Calculated properties

| Compound | Symmetry | Case | Functional | Remark | Result | experimental value |
|---|---|---|---|---|---|---|
| NbTaHfC₂ | Imm2 | - | r²SCAN | - | density of states within about 0.2 eV of the Fermi energy 0.286 states/eV per atom | - |
| ScHfRuFe | F-43m | - | r²SCAN | without LO-TO splitting | highest optical phonon frequency at Γ 262 1/cm | - |
| TlPO₄ | I4̄ | - | GGA-PBEsol | doubtful | hole conductivity effective mass (directional harmonic mean) 2.941 m_e | - |
| ZnCuY₂As₂O₂ | P4̄m2 | - | BEEF-vdW | - | density of states within about 0.2 eV of the Fermi energy 0.200 states/eV per atom | - |
| RbCdSbBr3Cl3 | P1 | +1.6% uniaxial strain along [100], other dimensions held | GGA-PBEsol | - | strain energy 0.664 meV per atom; axial stress under uniaxial loading (tensile positive) 0.382 GPa | - |
| 1T-HfS2 | P-3m1 | +1.5% uniaxial strain along [11-20], other dimensions held | r2SCANh | - | computed electronic band gap 1.9 eV | unstrained HfS2 (P-3m1): band gap = 2.02 eV (300 K, transmittance and thermoreflectance) |
| Ga₃InP₂Sb₂ | Pm | ε_[100] = -4.5%, uniaxial | r²SCAN | - | volume 25 A^3/atom | - |
| Zn₂Cd₂S₃Te | P3m1 | - | GGA-PBEsol | - | compression modulus 58 GPa | - |
| Sc2CuAgSe4 | Cm | at 6 GPa | GGA-PBEsol | doubtful | total (electronic + ionic) dielectric constant 21 | - |
| Zn₂AuY₃ | P3̄m1 | - | GGA-PBEsol | - | electrical resistivity at 300 K 58 μΩ·cm | - |
| Sc₂Si₂S₇ | C2/m | - | GGA-PBEsol | - | formation energy per atom -1.1 eV atom⁻¹ | - |
| BaTeSe₂ | P4mm | -1% biaxial strain parallel to (001) | LAK | - | volume 33 A^3/atom | - |